Computed values

Crystal & Symmetry & System & Method & Remark & Result & experimental value \\
\hline
WSeTe & Pnnm, orthorhombic & - & rev-vdW-DF2 & - & calculated VBM–CBM gap 0.83 eV & - \\
alpha-cristobalite SiO2 & P41212 & at 1.5 GPa & HSE06+D4 & - & calculated VBM–CBM gap 7.56 eV & SiO2 (amorphous, fused silica) at ambient pressure: band gap = 9.0 eV (298 K) \\
V2TaCrC4 & C2/m & - & DFT (PBE) & doubtful: it includes the strain energy of another functional's geometry & formation energy from the elements -0.36 eV per atom & - \\
ordered Mg$_{0.5}$Zn$_{0.5}$In$_2$O$_4$ & F$\bar{4}$3m, cubic & - & DFT-LDA & doubtful: it includes the strain energy of another functional's geometry & formation energy from the elements -1.91 eV per atom & - \\
lutetium tritelluride (LuTe$_3$) & - & two-dimensional crystal & hybrid DFT (HSE06) & doubtful: this k-mesh is coarse for a metal & work function φ 5.47 eV & - \\
MgB2Br8 & P-3m1 & - & PET-OMat-S+D3(BJ) (machine-learned potential) & - & formation energy from the elements -0.81 eV per atom & - \\
HfTiO4 & C2/m & +2.25% shear strain between [010] and [001] & DFT (PBE) & doubtful: the cells may differ in a second way, such as a distortion that only some of them made, so their differences needn't come from the stated change & calculated smallest direct gap 2.981 eV & - \\
hafnium(IV) sulfide (HfS$_2$) & P4$_2$/nmc, tetragonal & - & SevenNet-l3i5 (machine-learned potential) & without LO-TO splitting & highest-frequency Γ mode without LO–TO splitting 360 cm-1 & HfS2 (P-3m1): highest zone-centre phonon = 338 cm⁻¹ (Raman at room temperature) \\
cobalt vanadium silicide CoVSi$_2$ & Pmmm, orthorhombic & - & DFT (PBE) & - & calculated VBM–CBM gap 0.00 eV & - \\
intermetallic CoFe & C2/m, monoclinic & uniaxially strained by +4.5% along [010] & SevenNet-0 (machine-learned potential) & - & cell volume per atom 11.6 A^3/atom & unstrained CoFe (Pm-3m): volume = 11.66 Å³/atom (diffraction) \\
Ti$_3$SiO$_8$ & C2/m, monoclinic & constrained to the Ge$_3$SiO$_8$ lattice & DFT (r2SCAN) & - & mean nearest-neighbour (NN) spacing 1.802 angstrom; average Ti-site bond length (6 nearest neighbors) 1.905 angstrom & - \\
epsilon-iron monosilicide & P2$_1$3, cubic & - & DFT (r2SCAN) & - & calculated VBM–CBM gap 0.32 eV & band gap = 0.06 eV (ε, B20) \\
ordered InP$_{0.75}$Sb$_{0.25}$ & Amm2, orthorhombic & - & DFT (PBE) & without LO-TO splitting & highest-frequency Γ mode without LO–TO splitting 291 cm-1 & - \\
magnesium hafnium tin oxide Mg$_2$HfSnO$_6$ & Fm$\bar{3}$m, cubic & at 4.5 gigapascals & DFT (r2SCAN) & doubtful & reciprocal of the direction-averaged inverse hole effective mass 1.425 m_e & - \\
palladium monoantimonide (PdSb) & P6$_3$/mmc, hexagonal & B4-type starting model & LAK & - & density of states within about 0.2 eV of the Fermi energy 0.680 states/eV per atom; total energy with respect to the P63/mmc structure 192.6 meV/atom & - \\
tungsten(IV) telluride (WTe$_2$) & - & two-dimensional crystal, biaxial in-plane strain ε = +1% & HSEsol & - & electron affinity (EA) 3.59 eV & - \\
tantalum niobium selenide TaNbSe$_3$ & P2$_1$/m, monoclinic & at 6 gigapascals & DFT (PBE) & - & calculated VBM–CBM gap 0.00 eV & - \\
Pb$_2$CGe & P3m1, trigonal & - & rev-vdW-DF2 & - & density of states within about 0.4 eV of the Fermi energy 0.384 states/eV per atom & - \\
tetragonal PbTiO3 & P4mm & +1.6% biaxial strain in the (001) plane & DFT (PBEsol) & - & cell volume per atom 12.5 A^3/atom & unstrained PbTiO3 (P4mm): volume = 12.66 Å³/atom (90 K, diffraction) \\
magnesium manganese oxide Mg$_3$MnO$_4$ & C2/m, monoclinic & uniaxially strained by +1.5% along [001] & DFT (PBEsol) & - & maximum atom-resolved spin moment 4.045 Bohr magnetons; strain-induced change in total energy 1.735 meV/atom; uniaxial tensile stress (negative in compression) 3.764 GPa & - \\
intermetallic Co$_2$PtAl & Pmmm, orthorhombic & - & r²SCAN+rVV10 & - & magnetic moment 0.80 Bohr magnetons per atom & - \\
Zn$_2$PBr & - & two-dimensional crystal, uniaxial ε = +1.5% along the shortest lattice translation & r²SCAN+D3(BJ) & - & strain-induced change in total energy 1.324 meV/atom; σ$_{2D}$ (uniaxial, tensile positive) 0.842 N/m & - \\
zinc indium scandium oxide Zn$_3$InScO$_6$ & R3m, rhombohedral & - & DFT (PBEsol) & - & cell volume per atom 12.4 A^3/atom & - \\
indium monoarsenide (InAs) & Cmcm, orthorhombic & - & DFT-LDA & doubtful: it includes the strain energy of another functional's geometry & total energy with respect to the P4/mmm structure -196.3 meV/atom & - \\
zirconium titanium nitride ZrTi$_5$N$_6$ & C2/m, monoclinic & - & DFT (PBEsol) & - & density of states within about 0.4 eV of the Fermi energy 0.396 states/eV per atom & - \\
rock-salt titanium(IV) carbide & - & at 8 gigapascals & PET-OMat-S (machine-learned potential) & without LO-TO splitting & highest-frequency Γ mode without LO–TO splitting 500 cm-1 & - \\
europium tin nitride EuSnN$_2$ & P3m1, trigonal & +0.8% isotropic strain within the (0001) plane & DFT (PBEsol) & - & Fermi-surface average of v$_F$ 0.885 10⁵ m/s; maximum atom-resolved spin moment 6.446 Bohr magnetons & - \\
NbN & Fm-3m & - & PW91 & doubtful & electronic density of states at the Fermi level N(E$_F$) 0.441 states/eV per atom & - \\
InGaN2 & P3m1 & - & DFT (PBE) & - & calculated smallest direct gap 0.363 eV & In0.5Ga0.5N (alloy, wurtzite, P63mc): band gap = 1.75 eV (film, 295 K, optical absorption) \\
NiSc & Pm-3m & +3% biaxial strain in the (001) plane, other dimensions held & WC & doubtful: the k-mesh, or the interpolation on it, may be too coarse & density of states within about 0.2 eV of the Fermi energy 0.701 states/eV per atom & - \\
ordered MoSSe$_{0.5}$Te$_{0.5}$ & P3m1, trigonal & -0.5% isotropic strain within the (0001) plane & rVV10 & without LO-TO splitting & highest-frequency Γ mode without LO–TO splitting 409 cm-1 & - \\
ZrNbNO$_3$ & P2$_1$, monoclinic & - & DFT (PBEsol) & - & lattice constant a 5.045 angstrom; b lattice parameter 5.097 angstrom; unit-cell parameter c 5.276 angstrom; theoretical density 6.104 g cm⁻³; mean nearest-neighbour (NN) spacing 2.016 angstrom; lattice angle β of the conventional cell 99.19 degrees & - \\